[PBE+D3(BJ)] Mg4ZnO5, (100) film, about 13 Å thick ({211} on the underlying cubic axes), with Ca for the outermost Mg: calculated smallest direct gap = 0.479 eV
[DFT-PBEsol] (1 1 1)-oriented cubic MnBe3 surface (space group Pm-3m), 7.4 Å film: work function = 5.23 eV
[PBE+D3(BJ)] monoclinic SnNbS4 (space group P2/m), atomically thin sheet, 2 layers: mean distance to the nearest neighbour = 2.476 Å, height between the outermost atoms = 8.608 Å, mean spacing of the layers = 5.642 Å
[DFT-r2SCAN] trigonal WTaC (space group P3m1): density of states within about 0.4 eV of the Fermi level = 0.336 states/eV per atom
[MACE-MPA-0 (machine-learned potential)] bridgmanite (MgSiO3) (space group Pnma), neutral Mg vacancy, 40-atom cell, from the pure elements: formation energy = 7.12 eV
[MS2] cubic PbSnSr6O2 (space group Fm-3m): formation energy = -1.56 eV/atom
[HSE06@PBE] tetragonal ZnMgO2 (space group P4/mmm): calculated smallest direct gap = 4.553 eV; vs measured: ZnMgO2 (alloy, P63mc): band gap = 4.5 eV (film)
[DFT-PBE] (1 1 0)-oriented tetragonal TiZrN2 surface (space group P4/mmm), 6.7 Å film: mean distance to the nearest neighbour = 2.153 Å, distance between the film's outermost nuclei = 4.641 Å, shortest distance between two atoms = 2.011 Å
[PET-OMAD-S+D3(BJ) (machine-learned potential)] P-gold(I) bromide: volume = 24.5 Å³/atom; vs measured: volume = 28.02 Å³/atom (diffraction)
[HSE06@PBE] orthorhombic Li2SiO3 (lithium metasilicate) (space group Cmc21), (1 1 0)-oriented surface, 14.0 Å film: ionization energy = 7.04 eV
[HSE06@PBE] orthorhombic Ta2O5 (tantalum pentoxide) (space group Pbam): calculated band gap = 4.86 eV; vs measured: Ta2O5 (Amm2): band gap = 4.0 eV (powder, diffuse reflectance)
[PBEsol+D3] GaN (gallium nitride): volume = 11.7 Å³/atom; vs measured: volume = 11.52 Å³/atom (diffraction)